First-principles data

Formula, Space group, observed, Method, Volume [Å³ per atom]
K2PtC2, P-3m1, -, DFT (PBE), 24.6
P₂HCl₂F₃, "P1, No. 1", -, DFT (r2SCAN), 22.3
ZrGeAs, P4/nmm, -, DFT (r2SCAN), 18.9
VZrF₆, "Fm-3m, No. 225", volume = 16.74 Å³/atom (diffraction), r2SCAN+U, 17.0
HfIr2Pd, P4/mmm, -, DFT (r2SCAN), 15.4
Li2CuO2, C2/m, Li2CuO2 (Immm): volume = 9.80 Å³/atom (diffraction), DFT (r2SCAN), 9.2
La2YAuO4, P4/mmm, -, DFT (PBE), 19.2
EuRbF₃, "Pnma, No. 62", -, DFT (PBE), 21.1
Cu₃EuO₄, "Pm-3n, No. 223", -, DFT (r2SCAN), 11.2
chalcopyrite silver aluminium diselenide, "I-42d, No. 122", volume = 23.83 Å³/atom (diffraction), r2SCAN+D4, 24.3
ordered Rb₀.₇₅K₁.₂₅S, "P-43m, No. 215", -, DFT (r2SCAN), 35.9
NaYTe2, R-3m, -, DFT (r2SCAN), 31.8
CoThGe, "Pnma, No. 62", -, DFT (r2SCAN), 19.2
Fe₄ErBaO₇, "C2, No. 5", -, r2SCAN+U, 13.6
RuHg₃S₂F₆, "P-3m1, No. 164", -, r2SCAN+rVV10, 18.2
cubic perovskite strontium ferrate(IV), -, -, r2SCAN+U, 11.4